Formula & Space group & Case & Functional & Remark & Result & lab value \\
\hline
KHI2 & I4/mcm & - & HSE06 & - & calculated electronic band gap 4.8 eV & - \\
hexagonal YAgSi & P$\bar{6}$2m, #189 & - & r²SCAN & - & cell volume per atom 20 Å³/atom & - \\
hexagonal ordered SrAgP$_{0.5}$As$_{0.5}$ & P$\bar{6}$m2, #187 & - & HSE06 & - & calculated smallest direct gap 0.562 eV; hole effective mass (harmonic mean over directions) 0.092 m0 & - \\
T′-La2CuO4 & I4/mmm & -2.25% biaxial strain in the (100) plane & r²SCAN & without LO-TO splitting & highest Γ-point phonon frequency 505 1/cm & unstrained La2CuO4 (Cmce): highest zone-centre phonon = 684 cm⁻¹ (10 K, infrared reflectance with Kramers-Kronig analysis) \\
rhombohedral ordered Mg$_{0.2}$Cd$_{0.8}$S & R3m, #160 & - & optB88-vdW & - & hole effective mass (harmonic mean over directions) 0.373 m0 & - \\
LiCuHfBr6 & R3 & - & SevenNet-0 (machine-learned potential) & - & formation energy per atom -1.3 eV/atom & - \\
MgCd5S6 & Cm & - & r2SCAN+rVV10 & - & calculated electronic band gap 1.9 eV & - \\
NaCaLaBr6 & P3 & - & PET-MAD-S 1.6 (machine-learned potential) & - & cell volume per atom 28 Å³/atom & - \\
tetragonal TiNi$_{5}$Sb & P4/mmm, #123 & - & LAK & - & cell volume per atom 14 Å³/atom & - \\
trigonal ordered Sn$_{0.125}$Si$_{0.375}$Ge$_{0.5}$ & P3m1, #156 & at a pressure of 1 GPa & HSE06 & without LO-TO splitting & highest Γ-point phonon frequency 473 1/cm & - \\
tetragonal Ta$_{3}$MoV$_{2}$C$_{6}$ & P4mm, #99 & - & r2SCAN+SOC & - & cell volume per atom 10 Å³/atom & - \\
trigonal ZrPt$_{2}$S$_{2}$Te$_{4}$ & P3m1, #156 & at a pressure of 1 GPa & r2SCAN+rVV10 & - & cell volume per atom 24 Å³/atom & - \\
rhombohedral Cs$_{2}$KAl$_{3}$Bi$_{3}$H$_{3}$ & R3, #146 & - & LDA & - & calculated electronic band gap 0.9 eV & - \\
Rb2AuLiSe2 & C2/m & - & PBEsol & - & wavenumber of the lowest-lying optical phonon at the Brillouin zone centre (negative if imaginary) 25.14 1/cm; average ε$_{∞}$ 3.916; directionally averaged long-wavelength refractive index 1.979 & - \\
monoclinic Rb$_{2}$Li$_{2}$ThO$_{4}$ & C2/m, #12 & - & r2SCAN+D4 & - & ε(0) 11 & - \\
tetragonal Nb$_{7}$Cu & P4/mmm, #123 & - & PBEsol & without LO-TO splitting & highest Γ-point phonon frequency 249 1/cm & - \\
YRu2AlSi & I4mm & - & AM05 & - & formation energy per atom -0.7 eV/atom & - \\
hcp K & - & - & r²SCAN & without LO-TO splitting & highest Γ-point phonon frequency 77 1/cm & - \\
Fe3Ge & Fm-3m & +3% biaxial strain in the (110) plane & MACE-MPA-0 (machine-learned potential) & - & cell volume per atom 12 Å³/atom & unstrained Fe3Ge (P63/mmc): volume = 12.21 Å³/atom (diffraction) \\
cubic Rb$_{2}$CaCdF$_{6}$ & Fm$\bar{3}$m, #225 & - & PBEsol & - & wavenumber of the lowest-lying optical phonon at the Brillouin zone centre (negative if imaginary) -58.78 1/cm; average ε$_{∞}$ 2.300; directionally averaged long-wavelength refractive index 1.517; birefringence Δn (n$_{e}$ − n$_{o}$) 0.000 & - \\
trigonal PtPd$_{2}$ & P$\bar{3}$m1, #164 & - & LDA & - & cell volume per atom 14 Å³/atom & - \\
orthorhombic InAl$_{2}$As$_{3}$ & Imm2, #44 & under biaxial strain of -3.6% in the (001) plane, other dimensions fixed & PBEsol & - & strain energy E$_{s}$ 32.22 meV per atom; mean biaxial stress (tension positive) -6.292 GPa & - \\
rhombohedral ordered GaSn$_{0.5}$Si$_{0.5}$Se & R3m, #160 & - & rVV10 & - & bulk modulus K 35 GPa & - \\
monoclinic ordered In$_{0.5}$GaAl$_{0.5}$NAs & Pm, #6 & at a pressure of 2 GPa & PET-OMat-S (machine-learned potential) & - & wavenumber of the lowest-lying optical phonon at the Brillouin zone centre (negative if imaginary) 55.65 1/cm & - \\